NbPt3 (Pm-3m) | DFT (PBEsol) | density of states within about 0.2 eV of the Fermi level 1.341 states/eV per atom | mean Fermi velocity 2.549 10⁵ m/s | shear modulus (Hill average) 89.92 GPa | Young's modulus (Hill average) 243.7 GPa | elastic constant C11 385.6 GPa | elastic constant C12 228.6 GPa
Sn2SeTe (R-3m), on the lattice of Pb2SeTe | PET-OMat-S (machine-learned potential) | lowest optical phonon at the zone centre (negative if imaginary) -67.31 cm⁻¹
Ti2W3 (R-3m, #166) | DFT (PBEsol) | resistivity times mean free path, ρλ (along c) 7.687 10⁻¹⁶ Ω m²
BiSeBr (P63mc, #186), +1.5% biaxial strain in the (0001) plane | rVV10 | energy relative to the unstrained cell 2.596 meV/atom | mean in-plane stress, positive in tension 0.846 GPa
VRuPtAu (Pmmm, #47) | DFT (r2SCAN) (remark: doubtful; without LO-TO splitting) | highest zone-center phonon 210 cm-1
KNa2SbSeS3 (Cm, #8) | PET-OMAD-S+D3(BJ) (machine-learned potential) | shear modulus (Hill average) 14.65 GPa | Young's modulus (Hill average) 36.52 GPa | Poisson's ratio (Hill average) 0.247 | longitudinal speed of sound in a polycrystal 3.588 km/s | transverse speed of sound in a polycrystal 2.080 km/s | elastic Debye temperature 240.2 K
In5GaS8 (I-4), +1% uniaxial strain along [110] | PET-OMAD-S (machine-learned potential) | energy relative to the unstrained cell 0.433 meV/atom | uniaxial stress, positive in tension 0.607 GPa
sphalerite-type CdSe, -1% biaxial strain in the (110) plane | DFT (PBEsol) (remark: without LO-TO splitting) | highest zone-center phonon 171 cm-1 [measured: unstrained CdSe (zincblende, F-43m): zone-centre TO phonon 169 cm⁻¹ (300 K)]
Ca2Zn2GeSn (P-6m2, #187), on the lattice of Sr2Zn2GeSn | DFT (PBEsol) | lowest optical phonon at the zone centre (negative if imaginary) 28.66 cm⁻¹
Be2CdHgSe4 (I-4, #82) | hybrid DFT (HSE06) | lowest optical phonon at the zone centre (negative if imaginary) 50.42 cm⁻¹
NaCdIrH6 (F-43m, #216), on the lattice of NaMgIrH6 | SCAN | theoretical band gap 3.93 eV
BGaAlP3 (P3m1, #156) | DFT (r2SCAN) (remark: doubtful) | electron effective mass 0.35 m_e
In2GaN3 (P3m1, #156) | DFT (PBEsol) | formation energy -0.12 eV/atom
LaMg4Ge3 (P4/mmm, #123) | PET-OMAD-S (machine-learned potential) | elastic constant C44 23.70 GPa | Poisson's ratio (Hill average) 0.292 | longitudinal speed of sound in a polycrystal 4.528 km/s | transverse speed of sound in a polycrystal 2.452 km/s | elastic Debye temperature 292.0 K
MnCoNiIn (F-43m, #216) | DFT (PBEsol) | magnetic moment 1.24 μB/atom
low quartz (SiO2) | PET-MAD-S 1.6 (machine-learned potential) | volume 12.6 Å³/atom [measured: volume 12.56 Å³/atom (diffraction)]
Mn5Co (P-62m) | DFT (PBEsol) | density of states within about 0.2 eV of the Fermi level 1.211 states/eV per atom | shear modulus (Hill average) 155.0 GPa | Young's modulus (Hill average) 399.0 GPa | elastic constant C11 511.4 GPa | elastic constant C12 245.8 GPa | elastic constant C13 173.3 GPa
TaTiMo4 (P-3m1, #164) | hybrid DFT (HSE06) | theoretical band gap 0.00 eV
GaAl2B2N5 (Cm, #8) | DFT (r2SCAN) | lattice constant a 14.96 Å | lattice constant b 2.881 Å | lattice constant c 4.176 Å | density 4.136 g/cm³ | mean distance to the nearest neighbour 1.688 Å | β of the conventional cell 106.2 °
LaCu4In (Cmmm, #65) | DFT (r2SCAN) | volume 17.4 Å³/atom
Y3AgGa2 (P4/mmm, #123), on the lattice of Sc3AgGa2 | DFT (r2SCAN) | mean distance to the nearest neighbour 2.901 Å | mean distance from the Y site to its first shell of neighbours 3.071 Å
MgCd2Hg2Te5 (R3m, #160) | B3LYP (remark: doubtful: the k-mesh, or the interpolation on it, may be too coarse) | theoretical smallest direct gap 1.082 eV
CsSbO2 (C2/c, #15) | B3PW91 | theoretical band gap 3.73 eV
cubic BAs (F-43m) | hybrid DFT (HSE06) | theoretical smallest direct gap 4.145 eV [measured: smallest direct gap 4.12 eV (298 K, ellipsometry)]